Calculated properties

Experiment gives unstrained BN (3-layer polytype, R3m) an optical gap of 5.95 eV (8 K, micro-photoluminescence).
Task: estimate the HSE06 result for r-boron nitride (under biaxial strain of -0.75% in the (0001) plane).
Answer: theoretical band gap 5.43 eV

Q: What does optB86b-vdW give for Zr<sub>5</sub>NbC<sub>6</sub> in P-3m1, No. 164?
A: The theoretical band gap is 0.00 eV.

Task: estimate the HISS result for PtPdGe in P6<sub>3</sub>mc, No. 186.
Answer: theoretical band gap 0.00 eV

Task: estimate the HISS result for RuNi3Ge2 in P4mm.
Answer: theoretical band gap 0.00 eV

Q: What does r²SCAN+rVV10 give for Al<sub>3</sub>NiAu<sub>2</sub>Ti<sub>2</sub>Hf in Amm2, No. 38 (fixed HfTi<sub>2</sub>Rh<sub>2</sub>NiAl<sub>3</sub> cell)?
A: The theoretical band gap is 0.00 eV.

In the lab, unstrained CaF2 (Fm-3m) shows a band gap of 12.6 eV.
Q: What does HSE06 give for cubic calcium fluoride (+2% axial strain along [110] at fixed cross-section)?
A: The theoretical band gap is 9.28 eV.

Task: estimate the HSE06 result for Al<sub>4</sub>BP<sub>5</sub> in I-4m2, No. 119.
Answer: theoretical band gap 1.77 eV

Q: What does PBEsol give for AlGaPd<sub>2</sub>Ag<sub>4</sub> in P-6m2, No. 187?
A: The theoretical band gap is 0.00 eV.

Task: estimate the HSE06 result for Zn<sub>2</sub>SnMg<sub>2</sub>Te<sub>5</sub> in Imm2, No. 44.
Answer: theoretical band gap 1.50 eV

Task: estimate the TPSS result for Fe<sub>2</sub>SrO<sub>6</sub> in P-31m, No. 162 (fixed SrRu<sub>2</sub>O<sub>6</sub> cell).
Answer: theoretical band gap 0.32 eV

Q: What does M11 give for IrAsTe in P213 (on the lattice of IrSbTe)?
A: The theoretical band gap is 5.64 eV.

Task: estimate the LDA result for YZnMgSi<sub>2</sub> in Pmmm, No. 47.
Answer: theoretical band gap 0.00 eV

Q: What does HSEsol give for K<sub>2</sub>S (potassium sulfide) in Fm-3m, No. 225?
A: The theoretical band gap is 3.34 eV.

Q: What does HSE06 give for InCsO<sub>2</sub> in R-3m, No. 166?
A: The theoretical band gap is 3.61 eV.

Q: What does HSE06 give for AlCoBa<sub>2</sub> in R3m, No. 160 (fixed Ba<sub>2</sub>CoGa cell)?
A: The theoretical band gap is 0.00 eV.

In experiments on unstrained Ga2S3 (Cc), the band gap is 3.2 eV.
Q: What does PBEsol+D3 give for Ga<sub>2</sub>S<sub>3</sub> (gallium(III) sulfide) in Imm2, No. 44 (under biaxial strain of +0.5% in the (001) plane)?
A: The theoretical band gap is 1.31 eV.

Q: What does HSE06+D3(BJ) give for PbS<sub>2</sub> (lead(IV) sulfide) in R-3m, No. 166 (fixed SnS<sub>2</sub> cell)?
A: The theoretical band gap is 0.70 eV.

Experiment gives unstrained InSe (P63/mmc) a band gap of 1.28 eV.
Task: estimate the HSE06+D3 result for beta-indium monoselenide (+1% [1-100] uniaxial strain).
Answer: theoretical band gap 1.19 eV

Q: What does HSE06 give for CaF2-type nickel disilicide ([110]–[001] shear strain: +6.75%)?
A: The theoretical band gap is 0.00 eV.

Q: What does HSE03 give for InSr<sub>3</sub>O in Pm-3m, No. 221 (under biaxial strain of -1% in the (001) plane)?
A: The theoretical band gap is 0.00 eV.

Task: estimate the GW (G₀W₀@PBE) result for InAl2P2As in I-4m2.
Answer: theoretical band gap 2.14 eV

Experimentally, NbNO (P21/c) has a band gap of 2.1 eV (film).
Q: What does PBEsol+DMFT give for NbNO in I41md?
A: The theoretical band gap is 1.80 eV.

Q: What does evGW0@r²SCAN give for SnGaInSrO<sub>6</sub> in R3, No. 146?
A: The theoretical band gap is 3.64 eV.

Q: What does PBEsol give for LiY<sub>2</sub>Si<sub>2</sub> in P4/mbm, No. 127 (fixed Y<sub>2</sub>IrSi<sub>2</sub> cell)?
A: The theoretical band gap is 0.00 eV.

Q: What does B1WC give for OsRbCsO<sub>2</sub>F<sub>4</sub> in Cm, No. 8?
A: The theoretical band gap is 2.93 eV.

Task: estimate the r2SCAN result for As1 Br2 Cd3 Cl1 in Pm (keeping the Cd3SbBr2Cl lattice).
Answer: theoretical band gap 1.24 eV

Q: What does DD-r²SCANH give for IO<sub>2</sub>F (iodyl fluoride) in Cc, No. 9?
A: The theoretical band gap is 4.53 eV.

Q: What does r²SCAN+D3(BJ) give for BaO<sub>3</sub> in Aea2, No. 41 (under an applied pressure of 10 GPa)?
A: The theoretical band gap is 3.44 eV.

Task: estimate the B3PW91 result for IrHfLiGe in F-43m, No. 216 ([001]–[110] shear strain: +4.5%).
Answer: theoretical band gap 2.08 eV

Q: What does HSE06 give for LiAgAl2 in P4/mmm (on the lattice of PdAgAl2)?
A: The theoretical band gap is 0.00 eV.

Task: estimate the r2SCAN result for Ruddlesden-Popper Ba2SnO4 in I4/mmm (+0.8% biaxial strain in the (001) plane).
Answer: theoretical band gap 3.38 eV

Task: estimate the r2SCAN result for Al<sub>2</sub>InN<sub>3</sub> in I-4m2, No. 119 (under biaxial strain of -0.5% in the (001) plane).
Answer: theoretical band gap 2.23 eV